C6H12CaO12S2 (P-1): theory against experiment

Volume. Calculations give 10.31 Å³/atom with r2SCAN+rVV10. Experiment gives 10.56 Å³/atom (295 K, diffraction).